Calculated properties

1. monoclinic lead metastannate (space group C2/m, #12), +1.5% biaxial strain in the (001) plane, other dimensions held: r²SCAN+rVV10 (remark: doubtful: the k-points may have missed a band edge, or a crossing of bands) theoretical band gap 2.40 eV; vs observed: unstrained PbSnO3 (Fd-3m): band gap = 2.8 eV (powder, UV-vis diffuse reflectance)
2. tetragonal Li₂HgSiSe₄ (space group I-42m, #121): MACE-MPA-0 (machine-learned potential) G_H 14.94 GPa, polycrystalline Young's modulus (Hill) 38.65 GPa, stiffness matrix element C11 46.44 GPa, stiffness matrix element C12 29.14 GPa, stiffness matrix element C13 21.88 GPa, stiffness matrix element C33 43.19 GPa
3. Sr2CaBi2 (space group Cmc21): HSE06 hybrid DFT theoretical band gap 0.76 eV
4. tetragonal Cs₅CoSeO₂ (space group P4/mmm, #123): LDA+U volume 32.8 Å³/atom
5. hexagonal calcium arsenide (space group P6₃/mmc, #194): PET-OMat-S+D3(BJ) (machine-learned potential) G_H 16.28 GPa, polycrystalline Young's modulus (Hill) 42.68 GPa, stiffness matrix element C11 63.19 GPa, stiffness matrix element C12 36.71 GPa, stiffness matrix element C13 21.37 GPa, stiffness matrix element C33 56.93 GPa
6. Tl2BiO5 (space group C2/c), -0.75% uniaxial strain along [100]: r2SCAN meta-GGA volume 15.3 Å³/atom
7. Cs2GeCl2At2 (space group I4/mmm): SCAN orientationally averaged effective hole mass (harmonic average) 0.555 mₑ
8. tetragonal AgAl₂S₄ (space group P-42m, #111): r²SCAN+D3(BJ)-ATM D(E) averaged from about 0.2 eV below to about 0.2 eV above E_F 0.587 states/eV per atom
9. rhombohedral PtCu₆ (space group R-3, #148): PET-OMat-S (machine-learned potential) stiffness matrix element C44 39.81 GPa, Poisson's ratio ν_H in the Hill approximation 0.360, longitudinal wave velocity of the polycrystalline aggregate 4.487 km/s, speed of sound (shear waves, polycrystal) 2.095 km/s, Debye temperature Θ_D from the average sound velocity 303.0 K
10. MgSc2Se2Te2 (space group C2): r2SCAN meta-GGA incompressibility 22 GPa
11. tetragonal Sn₄GeTe₅ (space group I4/mmm, #139), +3% uniaxial strain along [001]: r2SCAN meta-GGA mean lateral strain ε_lat -0.042 %
12. monoclinic Ru₄Ag₂CuNi₅ (space group Cm, #8), Cm order with 44% unlike pairs: DFT (PBEsol) magnetization M 0.36 μ_B/atom
13. orthorhombic TaMo₆Cr (space group Cmmm, #65): DFT (PBEsol) Debye temperature Θ_D from the average sound velocity 441.8 K
14. rhombohedral YCuF₆ (space group R-3m, #166): r²SCAN0 magnetization M 0.25 μ_B/atom
15. tetragonal TiPt₂Al₅ (space group I4/mmm, #139), +2.4% uniaxial strain along [100], other dimensions held: r²SCAN+SOC D(E) averaged from about 0.2 eV below to about 0.2 eV above E_F 0.288 states/eV per atom
16. monoclinic Ag₂YGaGeO₆ (space group C2, #5): HSE06 hybrid DFT theoretical band gap 2.68 eV
17. cubic HfZr₃Co₄Pt₄In₄ (space group P-43m, #215), spins parallel: DFT-LDA D(E) averaged from about 0.4 eV below to about 0.4 eV above E_F 0.746 states/eV per atom, spin polarisation of the electronic states near the Fermi level -16.55 %, largest local spin magnetic moment μ_spin 0.872 μ_B
18. trirutile lithium hexafluorotitanate, at 9 GPa: SOGGA direction-averaged optical dielectric constant 2.636, direction-averaged n(0) 1.624, optical anisotropy Δn (n_e − n_o) 0.028
19. tetragonal Pb₂SnSiSb₄ (space group I-4, #82): PET-MAD-S 1.6 (machine-learned potential) E_f 0.18 eV/atom
20. monoclinic SrBa₂YTe₄ (space group P2/m, #10), on the lattice of SrCa2YTe4: HSE06 hybrid DFT theoretical band gap 0.00 eV
21. monoclinic VSn₃S₂Se₆ (space group P2/m, #10): rMGGAC (remark: doubtful: the run may have ended in a false, metastable or unconverged electronic or spin state) D(E) averaged from about 0.4 eV below to about 0.4 eV above E_F 0.373 states/eV per atom, spin polarisation of the electronic states near the Fermi level 59.23 %, largest local spin magnetic moment μ_spin 1.552 μ_B
22. tetragonal FeRh₂In (space group P4/mmm, #123), spins parallel: DFT-LDA magnetization M 1.04 μ_B/atom
23. BaSm2Se3 (space group P-3m1): PET-OMat-S (machine-learned potential) lowest ω_opt(Γ) (< 0 if imaginary) 71.78 1/cm
24. tetragonal Fe₂NiZnC (space group P4/mmm, #123): AM05 D(E) averaged from about 0.2 eV below to about 0.2 eV above E_F 0.819 states/eV per atom, spin polarisation of the electronic states near the Fermi level -30.47 %, largest local spin magnetic moment μ_spin 1.259 μ_B
25. hexagonal Mn₃Ga (space group P6₃/mmc, #194): PBEsol+SOC magnetization M 0.78 μ_B/atom; vs observed: Mn3Ga (D0_22, I4/mmm): saturation moment per atom = 0.1 μB
26. rhombohedral Ga₄AlInN₆ (space group R3, #146): PET-OMat-S+D3(BJ) (machine-learned potential) lowest ω_opt(Γ) (< 0 if imaginary) 125.1 1/cm
27. ScGe2 (space group Cmcm): HSE06 hybrid DFT (remark: doubtful: it includes the strain energy of another functional's geometry) E_f -0.58 eV/atom
28. rhombohedral Fe₃NiS₆ (space group R-3, #148): PBEsol+DMFT largest local d moment surviving at long times in the paramagnet 0.809 μ_B, max. instantaneous d moment 1.781 μ_B, QP mass enhancement 1.730
29. monoclinic Mg₂CdSn₃O₆ (space group Cm, #8), +6.75% shear strain between [100] and [010]: rev-vdW-DF2 orientationally averaged effective hole mass (harmonic average) 0.883 mₑ, strain energy 1.715 meV per atom, shear stress component 0.478 GPa
30. L12 TiIr3 (space group Pm-3m), at 6 GPa: HSE06 hybrid DFT volume 13.9 Å³/atom; vs observed: TiIr3 (Pm-3m) at ambient pressure: volume = 14.21 Å³/atom (diffraction)
31. trigonal Mn₅S₆ (space group P-31c, #163): HSE06 hybrid DFT (remark: not the ground state) largest local spin magnetic moment μ_spin 4.068 μ_B
32. monoclinic Rb₂InGaAs₂O (space group Cm, #8), at 2 GPa: DFT (PBEsol) volume 24.1 Å³/atom